Calculated properties

K2CuNbS4 (Fddd) / HSEsol / lattice constant a: 5.516 Å / lattice constant b: 13.068 Å / lattice constant c: 22.919 Å [measured: a = 5.585, b = 13.132, c = 23.126 Å (diffraction, on the paper's own axes)]